ε-iron | PET-OMat-S (machine-learned potential) | atomic volume: 10.2 A^3/atom; vs measured: Fe (Im-3m): volume 11.64 Å³/atom (10 K, diffraction)
orthorhombic ZrHfTiO (Immm) | BLYP | atomic volume: 16.8 A^3/atom
orthorhombic Nb3WMo6 (Amm2) | r2SCAN | atomic volume: 16.3 A^3/atom
rock-salt zinc(II) oxide, -1% strain applied along the [001] axis | HSE06 | atomic volume: 9.7 A^3/atom; vs measured: unstrained ZnO (P63mc): volume 11.90 Å³/atom (293 K, diffraction)
cubic LaCu4In (F-43m), biaxial ε∥ = -1%, (001) plane | HSE06 | atomic volume: 16.9 A^3/atom
BiSbAlS4Br (Cm), -1.6% biaxial strain in the (001) plane | LDA | atomic volume: 22.1 A^3/atom
orthorhombic HfNb2WP4 (Pmm2) | PET-OMat-S (machine-learned potential) | atomic volume: 16.2 A^3/atom
rhombohedral KB2SbO6 (R-3) | PBEsol | atomic volume: 12.6 A^3/atom; vs measured: KB2SbO6 (Cc): volume 12.15 Å³/atom (293 K, diffraction)
ScB3N4 (P-4m2) | PBEsol | atomic volume: 7.5 A^3/atom
BaSrTe2 (R-3m), +1.5% uniaxial strain along [11-20] | SG4 | atomic volume: 39.1 A^3/atom
monoclinic CaAsH (P21/m) | PBEsol+D3 | atomic volume: 17.9 A^3/atom
rhombohedral CaAgSeCl (R-3m) | r²SCAN+rVV10 | atomic volume: 24.2 A^3/atom
orthorhombic ZrAu (Pmma) | r2SCAN | atomic volume: 19.5 A^3/atom
orthorhombic SrZnInGa2 (Imm2) | PET-OMAD-S (machine-learned potential) | atomic volume: 21.6 A^3/atom
hexagonal InGeSb (P63mc) | HSE06 | atomic volume: 26.8 A^3/atom
monoclinic ordered SrZn0.5Cd1.5GaSi (C2) | HISS | atomic volume: 22.0 A^3/atom
rhombohedral GaAlB3N5 (R3m), pressure: 5 GPa | PET-MAD-S 1.6 (machine-learned potential) | atomic volume: 7.7 A^3/atom
orthorhombic Mo2CoB2 (Immm), biaxial ε∥ = -0.5%, (001) plane | PET-OMAD-S (machine-learned potential) | atomic volume: 9.9 A^3/atom
tetragonal beryllium sulphide (BeS) (P4/nmm) | SCAN+rVV10 | atomic volume: 15.9 A^3/atom
trigonal Cu2ZrP2 (P-3m1), +3% strain applied along the [0001] axis | HSE06 | atomic volume: 15.8 A^3/atom
orthorhombic YRh2B2 (Fddd) | PET-OMAD-S (machine-learned potential) | atomic volume: 14.0 A^3/atom
orthorhombic Nb3TiC4 (Cmmm) | vdW-DF3-opt1 | atomic volume: 10.9 A^3/atom
Pt4PdAu (P2/m) | OFR2 | atomic volume: 15.3 A^3/atom
tetragonal Pt2CuAl (I4/mmm) | LDA | atomic volume: 13.3 A^3/atom